Simulation summary

DFT-PBE run on Y3Ni13B2 in P6/mmm finished: atomic volume = 12.8 Å^3/atom
Tersoff (force field) run on ordered Ge0.6Si0.4 in R-3m, biaxially strained by +1.2% in the (0001) plane finished: atomic volume = 21.9 Å^3/atom
GFN1-xTB (tight binding) run on 2H-WSe2 in P63/mmc, +1% biaxial strain in the (0001) plane finished: atomic volume = 19.2 Å^3/atom; vs experimental value: unstrained WSe2 (P63/mmc): volume 20.15 Å³/atom (diffraction)
PBEsol+D3 run on rutile-type MgF2 finished: atomic volume = 10.9 Å^3/atom; vs experimental value: volume 10.88 Å³/atom (diffraction)
DFT-PBE run on TaY2AsO8 in Cm, biaxially strained by -3% in the (100) plane finished: atomic volume = 12.1 Å^3/atom
PET-MAD-S 1.6 (machine-learned potential) run on AuIn in P3m1 finished: atomic volume = 23.1 Å^3/atom
PET-OMAD-S (machine-learned potential) run on ordered Sn0.25Si0.25Ge0.5 in Pm, uniaxial strain ε = +1% along [001] finished: atomic volume = 24.7 Å^3/atom
PBE+D3(BJ) run on lead bismuth sulfide (PbBi6S10) in R-3m finished: atomic volume = 25.5 Å^3/atom